Cd7STe6 [R3m, rhombohedral], -0.5% biaxial strain parallel to (0001); DFT-PBEsol; volume: 32.6 Å³/atom
Au2InPd7Sn2 [Cm, monoclinic], P = 10 GPa; DFT-r2SCAN; volume: 15.8 Å³/atom
demicheleite-(Br) (BiSBr) [Pnma]; r2SCAN+D3(BJ); volume: 27.5 Å³/atom; vs expt.: volume 26.00 Å³/atom (diffraction)
ScGe2 [Cmcm, orthorhombic]; DFT-HSE06; volume: 18.3 Å³/atom
CoNiGeSi [Pm, monoclinic]; MACE-MPA-0 (machine-learned potential); volume: 12.6 Å³/atom
BaGd2Se3 [C2/m], +1.6% biaxial strain in the (100) plane; DFT-HSE06; volume: 28.2 Å³/atom
D019 Fe3Ga, -1% uniaxial deformation along [0001]; DFT (LDA); volume: 11.0 Å³/atom; vs expt.: unstrained Fe3Ga (Pm-3m): volume 12.45 Å³/atom (diffraction)
ZrV3Co4Ge4 [Pm, monoclinic]; DFT-PBEsol; volume: 13.1 Å³/atom